Computed values

[DFT-r2SCAN] tetragonal MoSi2: lattice constant a = 3.2018 Å, lattice constant c = 7.8181 Å; vs measured: a = 3.208, c = 7.9 Å (C11b (MoSi2 type))
[DFT-r2SCAN] ScPtGe [Pnma, No. 62], cell setting with b < a < c: lattice constant a = 6.640 Å, lattice constant b = 4.220 Å, lattice constant c = 7.435 Å; vs measured: a = 6.589 Å (Guinier powder X-ray diffraction, on the paper's own axes)
[DFT-PBEsol] ZrO2 (polar orthorhombic Pca2₁) doped with Sr on 3.12% of the cation sublattice and charge-balanced by vacancies on 1.56% of O sites, (001) epitaxial film, -2% biaxial strain, alloy modeled by one Zr31SrO63 SQS (remark: not checked against measurements): lattice constant a = 5.161 Å, lattice constant b = 4.954 Å, lattice constant c = 5.166 Å
[DFT-r2SCAN] ZrGa [I41/amd]: lattice constant a = 3.874 Å, lattice constant c = 20.474 Å; vs measured: a = 3.865, c = 20.56 Å (diffraction)